Computed values

CaSc2TiO6 [R3] / r2SCAN (remark: without LO-TO splitting) / highest zone-center phonon frequency 681 cm⁻¹
α-Sn [Fd-3m, No. 227], (001) plane strained biaxially by +1.5% / r2SCAN+D3(BJ) / volume 35.4 Å³ per atom [expt.: unstrained Sn (Fd-3m): volume 34.19 Å³/atom (diffraction)]
D019 MoRh3 [P63/mmc, No. 194] / optB86b-vdW / density of states within about 0.2 eV of the Fermi level 0.832 states/eV per atom
YCu3As2 [P-3m1] / HSE06 / volume 16.4 Å³ per atom
CdCo3O4 [R3m] / r2SCAN (remark: not the ground state; doubtful: the average over energy may be far from the value at the Fermi level itself, and can even change the other way) / density of states within about 0.2 eV of the Fermi level 0.537 states/eV per atom / spin polarisation near the Fermi level -89.46 %
monoclinic Ba4Y3LuO10 [Cm, No. 8] / HSE06 / theoretical band gap 4.15 eV
tetragonal LaGaO2S [P4mm, No. 99] / r2SCAN+D3(BJ) / volume 16.7 Å³ per atom
InGa5BAs7 [R3m], +1.5% uniaxial strain along [0001] / r2SCAN (remark: without LO-TO splitting) / highest zone-center phonon frequency 612 cm⁻¹